1. rock-salt SrO (#225): LDA GH 64.17 GPa, Hill-averaged Young's modulus 159.9 GPa, C11 209.9 GPa, C12 52.25 GPa, C44 55.90 GPa, Hill-averaged Poisson ratio 0.246; vs experiment: shear modulus = 60.7 GPa (240 K, Hill average of single-crystal elastic constants), Young's modulus = 142.3 GPa (300 K, Hill average of single-crystal elastic constants), C11 = 173 GPa, C12 = 42.5 GPa (single crystal, 240 K), C44 = 56 GPa, Poisson's ratio = 0.21
2. CdZnSe2 (#156): PBEsol GH 19.64 GPa, Hill-averaged Young's modulus 52.82 GPa, C11 80.99 GPa, C12 44.19 GPa, C13 38.73 GPa
3. Na4H3F (Pm-3m): PET-OMAD-S (machine-learned potential) GH 23.89 GPa, Hill-averaged Young's modulus 56.12 GPa, ω_max(Γ) of the simulation cell 851.2 cm^-1, ΔH_mix relative to NaF (Fm-3m) and NaH (Fm-3m) 0.747 meV atom⁻¹, Hill-averaged Poisson ratio 0.175, aggregate compressional wave velocity VP 5.851 km s⁻¹
4. ScInN2 (#166), sheared by +5.4% between the [0001] and [1-100] axes: PBEsol GH 110.1 GPa, Hill-averaged Young's modulus 277.7 GPa, E_strained − E_unstrained 9.106 meV atom⁻¹, τ 4.561 GPa, Hill-averaged Poisson ratio 0.261
5. Nb3V (#225): PET-OMAD-S (machine-learned potential) GH 17.66 GPa, Hill-averaged Young's modulus 50.97 GPa, ω_max(Γ) of the simulation cell 234.0 cm^-1, ΔE_mix vs. Im-3m V and Im-3m Nb 46.77 meV atom⁻¹, Hill-averaged Poisson ratio 0.443, aggregate compressional wave velocity VP 4.545 km s⁻¹
6. B1 PbSe: GFN1-xTB (tight binding) GH 47.39 GPa, Hill-averaged Young's modulus 122.3 GPa, C11 284.4 GPa, C12 3.37 GPa, C44 18.07 GPa, Hill-averaged Poisson ratio 0.290; vs experiment: shear modulus = 25.3 GPa (300 K, ultrasonic pulse-echo), Young's modulus = 64.8 GPa, C11 = 117.8 GPa (cubic, single crystal, 298 K), C12 = 19 GPa (cubic), C44 = 15.9 GPa (rock salt, 298 K), Poisson's ratio = 0.291 (isotropic average of measured elastic constants)
7. CaAlSiH (P3m1): PBEsol GH 40.89 GPa, Hill-averaged Young's modulus 98.80 GPa, C11 157.2 GPa, C12 52.31 GPa, C13 28.18 GPa, C33 54.44 GPa
8. Li2SiO3 (#36): PBEsol GH 50.46 GPa, Hill-averaged Young's modulus 124.9 GPa, Hill-averaged Poisson ratio 0.238, aggregate compressional wave velocity VP 7.608 km s⁻¹, isotropic aggregate VS 4.463 km s⁻¹
9. rock-salt SrTe, biaxially strained by +1.2% in the (111) plane: PBEsol GH 21.32 GPa, Hill-averaged Young's modulus 52.86 GPa, E_strained − E_unstrained 1.770 meV atom⁻¹, mean in-plane normal stress in the tension-positive convention 0.665 GPa, Hill-averaged Poisson ratio 0.240
10. Al2NP (#160), biaxially strained by -2.4% in the (0001) plane: PBE+D3(BJ) GH 51.58 GPa, Hill-averaged Young's modulus 135.9 GPa, C11 186.5 GPa, C12 67.60 GPa, C13 86.77 GPa, C33 293.5 GPa
11. Pb2SnS2Se (#164): PET-OMAD-S (machine-learned potential) GH 25.02 GPa, Hill-averaged Young's modulus 64.91 GPa, C11 85.43 GPa, C12 29.70 GPa, C13 44.92 GPa, C33 70.02 GPa
12. AgAl (#194): PET-OMat-S (machine-learned potential) GH 27.36 GPa, Hill-averaged Young's modulus 74.22 GPa, C11 112.5 GPa, C12 77.11 GPa, C13 56.75 GPa, C33 175.2 GPa
13. GeSiC2 (#187), sheared by +0.75% between the [11-20] and [0001] axes: PBE+D3(BJ) GH 54.13 GPa, Hill-averaged Young's modulus 134.5 GPa, E_strained − E_unstrained 0.022 meV atom⁻¹, τ 0.067 GPa, Hill-averaged Poisson ratio 0.243
14. cubic BaF2 (Fm-3m): PBEsol GH 26.05 GPa, Hill-averaged Young's modulus 68.59 GPa, C11 96.59 GPa, C12 45.24 GPa, C44 26.30 GPa, ω_max(Γ) of the simulation cell 318.9 cm^-1; vs experiment: shear modulus = 25.5 GPa (298 K, Hill average of single-crystal elastic constants, ultrasonic), Young's modulus = 65.6 GPa (295 K, Hill average of single-crystal elastic constants), C11 = 92 GPa (298 K, adiabatic), C12 = 40 GPa (300 K), C44 = 25.3 GPa (293 K)
15. half-Heusler MgAuSn: PET-OMAD-S (machine-learned potential) GH 30.83 GPa, Hill-averaged Young's modulus 80.93 GPa, C11 104.8 GPa, C12 55.64 GPa, C44 35.89 GPa, Hill-averaged Poisson ratio 0.313
16. rock-salt PbTe (#225), P = 1 GPa: PBEsol GH 28.62 GPa, Hill-averaged Young's modulus 71.98 GPa, C11 139.0 GPa, C12 4.79 GPa, C44 14.80 GPa; vs experiment: PbTe (Fm-3m) at ambient pressure: shear modulus = 22.6 GPa; PbTe (cubic, Fm-3m) at ambient pressure: Young's modulus = 56 GPa (polycrystal, 293 K, isotropic average from single-crystal data); PbTe (rock salt, Fm-3m) at ambient pressure: C11 = 105.3 GPa (300 K), C12 = 7.68 GPa (single crystal), C44 = 13.43 GPa (300 K)
17. MgCd3Te4 (#8): PET-OMAD-S (machine-learned potential) GH 12.34 GPa, Hill-averaged Young's modulus 33.46 GPa, ω_max(Γ) of the simulation cell 249.3 cm^-1, ΔH_mix relative to CdTe (P63mc) and MgTe (P63mc) 2.819 meV atom⁻¹, Hill-averaged Poisson ratio 0.355, aggregate compressional wave velocity VP 3.216 km s⁻¹
18. wurtzite GaN (P63mc): PBEsol GH 106.9 GPa, Hill-averaged Young's modulus 270.1 GPa, C11 345.1 GPa, C12 129.7 GPa, C13 94.08 GPa; vs experiment: shear modulus = 121 GPa (hexagonal, Voigt average of measured single-crystal stiffnesses), Young's modulus = 290 GPa, C11 = 374 GPa (wurtzite), C12 = 145 GPa (wurtzite), C13 = 110 GPa (wurtzite, 298 K)
19. Ti2CuAl (#123): PET-OMAD-S (machine-learned potential) GH 39.15 GPa, Hill-averaged Young's modulus 105.6 GPa, C11 141.8 GPa, C12 88.34 GPa, C13 114.6 GPa, C33 145.4 GPa
20. Ba2SO (#123): PBEsol GH 30.34 GPa, Hill-averaged Young's modulus 76.81 GPa, ω_max(Γ) of the simulation cell 223.5 cm^-1, Hill-averaged Poisson ratio 0.266, aggregate compressional wave velocity VP 4.375 km s⁻¹, isotropic aggregate VS 2.471 km s⁻¹
21. hcp Ag (#194): PET-OMAD-S (machine-learned potential) GH 40.85 GPa, Hill-averaged Young's modulus 109.5 GPa, C11 173.9 GPa, C12 89.48 GPa, C13 80.70 GPa, C33 183.2 GPa; vs experiment: Ag (Fm-3m): shear modulus = 28 GPa (approximate); Ag (fcc, Fm-3m): Young's modulus = 76 GPa (annealed)
22. TaWTi2 (#216): r²SCAN (remark: doubtful) GH 49.51 GPa, Hill-averaged Young's modulus 135.9 GPa, C11 244.9 GPa, C12 142.8 GPa, C44 48.53 GPa, Hill-averaged Poisson ratio 0.372
23. Sr4SeO3 (Pm-3m): PET-OMAD-S (machine-learned potential) GH 44.79 GPa, Hill-averaged Young's modulus 109.1 GPa, ω_max(Γ) of the simulation cell 286.1 cm^-1, Hill-averaged Poisson ratio 0.218, aggregate compressional wave velocity VP 5.101 km s⁻¹, isotropic aggregate VS 3.065 km s⁻¹
24. Ti4CN3 (Pm-3m): PET-OMAD-S (machine-learned potential) GH 182.0 GPa, Hill-averaged Young's modulus 448.9 GPa, ω_max(Γ) of the simulation cell 638.8 cm^-1, ΔH_mix relative to TiC (Fm-3m) and TiN (Fm-3m) -32.01 meV atom⁻¹, Hill-averaged Poisson ratio 0.233, aggregate compressional wave velocity VP 9.827 km s⁻¹